tetragonal Au1 Cd1 Cu1 Si1 Te4 (I-4); PET-OMAD-S (machine-learned potential); isotropic shear modulus μ (Hill approximation) 16.94 GPa; E_VRH 45.92 GPa; highest Γ-point phonon frequency of the simulation cell 336.2 1/cm; ΔE_mix vs. I-42m Cu2CdSiTe4 and I-42m Au2CdSiTe4 -0.347 meV per atom; Poisson's ratio νH in the Hill approximation 0.355; speed of sound (longitudinal, polycrystalline) 3.392 km/s
hexagonal Br1 Cl2 K1 (P63/mmc); r2SCAN; static εr 6.1
hexagonal In1 Sc1 Zr1 (P63/mmc); HSE06; formation energy from the elements -0.36 eV per atom
orthorhombic Ag1 Cu1 (Pmma); HSEsol+SOC; electronic density of states near the Fermi level (within about 0.2 eV) 0.228 states/eV per atom; average electron speed at the Fermi level 12.10 10⁵ m/s
trigonal O6 Pb1 Ra1 S1 (P312); r2SCAN+rVV10; volume 15.1 A^3/atom
rhombohedral Mg1 Pb3 S2 Se2 (R3m); MACE-MPA-0 (machine-learned potential); K0 50 GPa
rock-salt zirconium mononitride (Fm-3m); PBEsol; volume 11.8 A^3/atom [observed: volume = 11.99 Å³/atom (diffraction)]
ottemannite tin sesquisulfide, (001) biaxial strain, ε = -1.5%; rev-vdW-DF2; calculated bandgap 0.57 eV [observed: unstrained Sn2S3 (Pnma): band gap = 1.1 eV (single crystal, XPS and inverse photoemission)]
tetragonal Hf2 La1 Zn1 (P4/mmm); SevenNet-l3i5 (machine-learned potential); formation energy from the elements 0.06 eV per atom
tetragonal Ag1 Mg1 Rb1 Te2 (I-4m2), uniaxial ε_[001] = +1%, ε⊥ = 0; PBEsol (remark: without LO-TO splitting); ω_max(Γ) 253 1/cm
tetragonal cesium pentafluoroaluminate (Cs2AlF5) (P4/mmm); PBEsol (remark: without LO-TO splitting); ω_max(Γ) 608 1/cm
trigonal lithium iodide (LiI) (P-3m1), +1% [1-100] uniaxial strain; vdW-DF2; lowest optical phonon frequency at Γ (imaginary shown as negative) 45.47 1/cm
orthorhombic Ga1 Hf3 Ni6 Zn2 (Immm); r2SCAN; formation energy from the elements -0.46 eV per atom
trigonal Ga1 I1 O6 Pb1 (P312), (0001) biaxial strain, ε = +1%; r2SCAN; calculated smallest valence-to-conduction band gap at the same k-point 2.569 eV
cubic Hf1 Ir1 Ru1 Tl1 (F-43m), in the HfRuIrAl lattice; mBEEF; electronic density of states near the Fermi level (within about 0.2 eV) 0.119 states/eV per atom
orthorhombic S8 Ta1 V2 W1 (Pmm2), (010) biaxial strain, ε = +2.4%; LDA; net magnetic moment μ 0.07 Bohr magnetons per atom
rhombohedral Dy1 Na1 S2 (R-3m), (11-20) biaxial strain, ε = +2%; PBEsol; electronic density of states near the Fermi level (within about 0.2 eV) 1.475 states/eV per atom; average electron speed at the Fermi level 0.456 10⁵ m/s; spin polarisation in the vicinity of the Fermi level -100 %; maximum atom-resolved spin moment 4.819 Bohr magnetons; total energy per atom referenced to zero strain 5.163 meV per atom; direction-averaged in-plane stress σip (positive for tension) 1.814 GPa
hexagonal O1 Sr1 Te1 Zn1 (P63mc), (10-10) biaxial strain, ε = -0.75%; PBEsol; calculated bandgap 1.91 eV
rhombohedral In1 O2 Y1 (R-3m); SevenNet-l3i5 (machine-learned potential); formation energy from the elements -1.59 eV per atom
rhombohedral Ba2 I6 Rb1 Tl1 (R3); PBEsol (remark: without LO-TO splitting); ω_max(Γ) 102 1/cm
alpha-germanium monosulfide, -0.8% [001] uniaxial strain; rVV10; volume 22.1 A^3/atom [observed: unstrained GeS (Pnma): volume = 20.48 Å³/atom (diffraction)]
orthorhombic Hf2 O8 Si1 Sn1 (Cmm2); PBEsol; volume 11.1 A^3/atom
trigonal ordered PtSe1.2Te0.8 (P3m1); rVV10; lowest optical phonon frequency at Γ (imaginary shown as negative) 20.41 1/cm
rhombohedral As1 Ca2 Rh3 (R-3m); r2SCAN-L; formation energy from the elements -0.68 eV per atom
Ca2Pd3Si (R-3m); PBEsol; elastic constant C33 198.3 GPa; elastic constant C44 25.85 GPa; ħω_p (directional average) 4.047 eV; ħω_p,ab 3.273 eV; free-carrier plasma energy in the c direction 5.264 eV; direction-averaged ρλ 21.05 10⁻¹⁶ Ω m²
rhombohedral Ga4 Hg1 P4 Se1 (R3m), (0001) biaxial strain, ε = +1.5%; r2SCAN; total energy per atom referenced to zero strain 5.012 meV per atom; direction-averaged in-plane stress σip (positive for tension) 2.395 GPa
rhombohedral Ir1 Ru1 (R-3m); r2SCAN; electronic density of states near the Fermi level (within about 0.2 eV) 0.875 states/eV per atom; average electron speed at the Fermi level 7.226 10⁵ m/s; ħω_p (directional average) 10.04 eV; ħω_p,ab 10.21 eV; free-carrier plasma energy in the c direction 9.701 eV; direction-averaged ρλ 4.002 10⁻¹⁶ Ω m²
rhombohedral As6 In7 P1 (R3m), P = 4 GPa; PBEsol (remark: without LO-TO splitting); ω_max(Γ) 332 1/cm
cubic Ag3 K1 Se4 Zr1 (P-43m); LDA; volume 27.9 A^3/atom
orthorhombic Cd3 O5 Sr2 (Immm); LDA; electronic density of states near the Fermi level (within about 0.2 eV) 0.092 states/eV per atom
trigonal yttrium oxytelluride (Y2O2Te) (P-3m1); MACE-MPA-0 (machine-learned potential); volume 19.5 A^3/atom
monoclinic Ba1 Ca1 F8 Sn1 (Cm); PET-MAD-S 1.6 (machine-learned potential); aggregate shear-wave velocity VS 1.940 km/s; θD from elastic constants 258.3 K